Simulation summary

Q: What does r2SCAN+rVV10 give for YInGaN3 (space group Imm2)?
A: The mean atomic volume is 12.3 Å³/atom.

Q: What does SevenNet-l3i5 (machine-learned potential) give for AuAg4CuSn4 (space group Pm) (ε_biax = -0.5% in the (100) plane)?
A: The energy difference ΔE with respect to the unstrained lattice is 0.132 meV/atom and the mean biaxial stress (tension positive) is -0.187 GPa.

Task: estimate the OFR2 result for ordered W0.25Mo0.75P1.5Sb0.5 (space group Cm).
Answer: density of states within about 0.4 eV of the Fermi energy 0.220 states/eV per atom

Task: estimate the DFT (PBEsol) result for TiSiO4 (space group Pmmm) (ε_biax = -2% in the (001) plane).
Answer: energy difference ΔE with respect to the unstrained lattice 17.21 meV/atom and mean biaxial stress (tension positive) -15.16 GPa

Task: estimate the PBEsol+DMFT result for Ir5NiSe8 (space group F-43m).
Answer: largest long-lived d-shell local moment in the paramagnetic state 0.140 μB, instantaneous d-shell moment (maximum over sites) 1.025 μB and quasiparticle mass enhancement 1.102

Task: estimate the DFT (PBEsol) result for SrMgAg2In2 (space group P-3m1).
Answer: incompressibility 50 GPa

Task: estimate the vdW-DF-cx result for Ni3C (space group Pnma).
Answer: density of states within about 0.4 eV of the Fermi energy 0.702 states/eV per atom

Q: What does PET-OMat-S (machine-learned potential) give for Cu3Co4Ni5 (space group Pmm2) (remark: without LO-TO splitting)?
A: The highest optical phonon frequency at Γ is 275 cm-1.

Q: What does hybrid DFT (HSE06) give for MgRh4Al3 (space group Cmmm) (+1.5% biaxial strain in the (001) plane)?
A: The calculated bandgap energy is 0.00 eV.

Q: What does HSE06+D3(BJ) give for C14H12Ag2F6N4O4 (space group P-1) (remark: doubtful)?
A: The effective mass of electrons is 4.01 mₑ.

Task: estimate the hybrid DFT (HSE06) result for NiZn2Al (space group P63/mmc) (remark: doubtful: it includes the strain energy of another functional's geometry).
Answer: formation energy per atom -0.30 eV atom⁻¹

Task: estimate the DFT (r2SCAN) result for h-ZrRuP (ε_biax = -0.5% in the (11-20) plane).
Answer: unit-cell parameter a 6.432 Å, c-axis length 3.787 Å, density ρ 8.161 g/cm^3, average nearest-neighbor distance ⟨dNN⟩ 2.537 Å, distance from ruthenium to the closest atom in its first coordination shell 2.458 Å and maximum distance from Ru to its first-shell neighbors 3.011 Å
As measured, unstrained ZrRuP (P-62m) has a = 6.459, c = 3.778 Å (powder X-ray diffraction).

Q: What does PET-MAD-S 1.6 (machine-learned potential) give for RbK2Cu3Sb2 (space group R-3m) (remark: without LO-TO splitting)?
A: The highest optical phonon frequency at Γ is 251 cm-1.

Q: What does r2SCAN+rVV10 give for ZrTaSTe3 (space group P3m1) (ε_biax = -1.5% in the (0001) plane)?
A: The density of states within about 0.2 eV of the Fermi energy is 0.600 states/eV per atom.

Q: What does AM05 give for Fe3Co3PdNi5 (space group Pmm2) (at 16 GPa)?
A: The density of states within about 0.4 eV of the Fermi energy is 0.869 states/eV per atom, the spin polarisation in the vicinity of the Fermi level is -38.42 % and the largest local magnetic moment (spin contribution) is 2.678 μB.

Q: What does PBEsol+DMFT give for magnesioferrite (MgFe2O4) (remark: not the ground state)?
A: The largest long-lived d-shell local moment in the paramagnetic state is 4.715 μB and the instantaneous d-shell moment (maximum over sites) is 4.741 μB.

Task: estimate the PBEsol+SOC result for Mn2CoSi (space group F-43m) (remark: doubtful).
Answer: net spin moment 0.75 μB per atom

Task: estimate the DFT (PBEsol) result for Zn3CuS4 (space group P-43m).
Answer: formation energy per atom -0.62 eV atom⁻¹

Task: estimate the DFT (PBEsol) result for SrAu3Ga (space group I4mm).
Answer: density of states within about 0.2 eV of the Fermi energy 0.423 states/eV per atom

Q: What does hybrid DFT (HSE06) give for PtRu8 (space group I4/mmm)?
A: The mean atomic volume is 13.4 Å³/atom.

Task: estimate the hybrid DFT (HSE06) result for AsSb2Se4 (space group R-3m) (with the lattice vectors of AsSb2Te4) (remark: doubtful: a control may not isolate what it is meant to, or may not be quite as described).
Answer: density of states within about 0.2 eV of the Fermi energy 0.320 states/eV per atom

Q: What does rVV10 give for C6H6Al2F2O4 (space group P-1)?
A: The formation energy per atom is -1.06 eV atom⁻¹.

Task: estimate the SevenNet-l3i5+D3(BJ) (machine-learned potential) result for CB4Cl6O (space group R3m).
Answer: mean atomic volume 22.5 Å³/atom
In experiments on it, the volume is 22.69 Å³/atom (292 K, diffraction).

Task: estimate the r2SCAN+D3(BJ) result for Ga3Al5N7P (space group P3m1) (remark: doubtful: it includes the strain energy of another functional's geometry).
Answer: formation energy per atom -1.08 eV atom⁻¹

Q: What does HSE06+D3 give for C14H18Au2Cl4N2 (space group C2/m) (ε_biax = -0.75% in the (001) plane)?
A: The mean atomic volume is 11.3 Å³/atom.
Experimentally, unstrained C14H18Au2Cl4N2 (C2/m) has a volume of 11.88 Å³/atom (298 K, diffraction).

Task: estimate the DFT (PBEsol) result for YCr2AlO6 (space group R3).
Answer: mean atomic volume 10.2 Å³/atom

Q: What does DFT (PBEsol) give for Au3Cd (space group I4/mmm) (+1% uniaxial deformation along [110])?
A: The mean atomic volume is 17.5 Å³/atom.
Measurements on unstrained Au3Cd (P4/mmm) find a volume of 17.46 Å³/atom (diffraction).

Task: estimate the DFT-LDA result for YCuPb (space group P6_3/mmc).
Answer: density of states within about 0.2 eV of the Fermi energy 0.336 states/eV per atom

Task: estimate the N12 result for Sc3GeN (space group Pm-3m).
Answer: mean atomic volume 15.8 Å³/atom

Task: estimate the hybrid DFT (HSE06) result for ordered Hg0.25Zn0.75S (space group P3m1) (ε_biax = -1% in the (0001) plane).
Answer: calculated minimum direct energy gap 1.851 eV and direction-averaged hole mass mh (harmonic mean) 0.541 mₑ

Task: estimate the DFT (PBEsol) result for MgCo2BiO6 (space group R3).
Answer: mean atomic volume 10.0 Å³/atom

Q: What does DFT-LDA give for RuCo4Ir3 (space group Pmmm)?
A: The density of states within about 0.2 eV of the Fermi energy is 1.331 states/eV per atom, the spin polarisation in the vicinity of the Fermi level is 0.82 % and the largest local magnetic moment (spin contribution) is 0.732 μB.